Calculated properties

Q: What does WC give for rutile niobium(IV) oxide?
A: The D(E) averaged from about 0.2 eV below to about 0.2 eV above EF is 0.502 states/eV per atom.

Q: What does SevenNet-0 (machine-learned potential) give for 2H delafossite copper aluminum dioxide (under an applied pressure of 10 GPa)?
A: The atomic volume is 9.6 A^3/atom.
As measured, CuAlO2 (P63/mmc) at ambient pressure has a volume of 9.99 Å³/atom (diffraction).

Task: estimate the DFT-LDA result for Pd3Ru2NiSi3 [Pm] (remark: doubtful: it includes the strain energy of another functional's geometry).
Answer: heat of formation -0.53 eV/atom

Q: What does DFT-LDA give for tetragonal SnZrBa2O6 [No. 123]?
A: The atomic volume is 14.1 A^3/atom.

Q: What does optB88-vdW give for trigonal GeBi3SbS7 [No. 156] (remark: doubtful: it includes the strain energy of another functional's geometry)?
A: The heat of formation is -0.45 eV/atom.

Task: estimate the HSEsol result for cubic BiPb2ScO6 [No. 225].
Answer: calculated smallest direct gap 3.260 eV

Q: What does PET-MAD-S 1.6 (machine-learned potential) give for InGa2PSb2 [I-4m2]?
A: The Voigt–Reuss–Hill shear modulus is 28.12 GPa, the E_VRH is 71.57 GPa, the elastic modulus C11 is 94.41 GPa, the elastic modulus C12 is 22.90 GPa, the elastic modulus C13 is 39.40 GPa and the elastic modulus C33 is 80.30 GPa.

Task: estimate the revTPSS result for monoclinic CuVCl2F [No. 12].
Answer: net magnetization 0.00 μ_B/atom

Q: What does r2SCAN meta-GGA give for orthorhombic Cr2TiGe6 [No. 21] (-4.5% equibiaxial strain in (001)) (remark: doubtful)?
A: The atomic volume is 14.0 A^3/atom.

Q: What does PBE+SOC give for B2 TiRu?
A: The D(E) averaged from about 0.2 eV below to about 0.2 eV above EF is 0.268 states/eV per atom and the average electron speed at the Fermi level is 6.606 10⁵ m/s.

Q: What does r2SCAN meta-GGA give for orthorhombic Zr2TiSe6 [No. 71]?
A: The D(E) averaged from about 0.2 eV below to about 0.2 eV above EF is 0.377 states/eV per atom, the spin polarisation in the vicinity of the Fermi level is 57.78 % and the maximum site-projected spin moment is 0.739 Bohr magnetons.

Task: estimate the MACE-MPA-0 (machine-learned potential) result for Fe2PtNi [C2/m].
Answer: heat of formation -0.07 eV/atom

Task: estimate the r2SCAN meta-GGA result for cubic Ni2Na [No. 227] (remark: doubtful).
Answer: net magnetization 0.42 μ_B/atom

Q: What does r2SCAN meta-GGA give for tetragonal Ti2SrPbO6 [No. 123] (under an applied pressure of 5 GPa)?
A: The atomic volume is 11.8 A^3/atom.

Task: estimate the DFT (PBE) result for orthorhombic Zn2MgSe3 [No. 25].
Answer: lowest zone-center optical phonon frequency (negative if imaginary) 41.51 cm⁻¹

Q: What does HSE06 hybrid DFT give for a two-dimensional structure of CdO (cadmium monoxide) (ε_biax = -1.2% in plane)?
A: The conduction band minimum below the vacuum level is 3.70 eV.

Q: What does LAK give for Al3N2P [P3m1]?
A: The heat of formation is -0.96 eV/atom.

Q: What does DFT (PBEsol) give for CoNi3B2 [Fmm2] (+2% uniaxial strain along [001])?
A: The net magnetization is 0.10 μ_B/atom.

Task: estimate the r2SCAN meta-GGA result for tetragonal VTaO5 [No. 107] (under an applied pressure of 6 GPa).
Answer: calculated smallest direct gap 0.496 eV

Q: What does PBE+D3(BJ) give for orthorhombic TaBiF8 [No. 65] (under an applied pressure of 1.5 GPa)?
A: The calculated energy gap is 3.03 eV.

Task: estimate the r2SCAN meta-GGA result for TlCuSnN2 [P-4m2].
Answer: heat of formation 0.68 eV/atom

Task: estimate the rev-vdW-DF2 result for tetragonal CuSnO2 [No. 99].
Answer: atomic volume 15.5 A^3/atom

Q: What does PBE+D3(BJ) give for monoclinic TaHfSe4 [No. 12] (-1% equibiaxial strain in (001))?
A: The atomic volume is 22.1 A^3/atom.

Q: What does r2SCAN meta-GGA give for a two-dimensional structure of ordered Hf0.6Zr0.4S2 (uniaxially strained by +1.5% along a shortest lattice vector)?
A: The calculated smallest direct gap is 1.627 eV.

Task: estimate the PBE+U result for CdCr2Al2O7 [C2/c].
Answer: heat of formation -2.51 eV/atom

Q: What does HSE06@PBE give for YInB2N4 [Cm] (at 5 GPa)?
A: The calculated energy gap is 1.89 eV.

Q: What does SevenNet-0 (machine-learned potential) give for rhombohedral LuRbAsI [No. 160] (under an applied pressure of 4 GPa)?
A: The atomic volume is 31.1 A^3/atom.

Q: What does r2SCAN meta-GGA give for tetragonal FePbO2 [No. 123]?
A: The atomic volume is 14.1 A^3/atom.

Q: What does HSEsol give for trigonal Sn2SSeTe2 [No. 156]?
A: The calculated energy gap is 0.00 eV.

Task: estimate the PW91 result for fcc iridium [No. 225].
Answer: calculated energy gap 0.00 eV
Experimentally, it has a band gap of 0 eV (fcc, a metal, no gap).

Task: estimate the r2SCAN meta-GGA result for trigonal In3NAs2 [No. 156].
Answer: D(E) averaged from about 0.2 eV below to about 0.2 eV above EF 0.107 states/eV per atom

Task: estimate the PBE+D3(BJ) result for 2H-stannic sulfide [No. 164] (+1.5% [11-20]/[0001] shear strain).
Answer: lowest zone-center optical phonon frequency (negative if imaginary) 199.7 cm⁻¹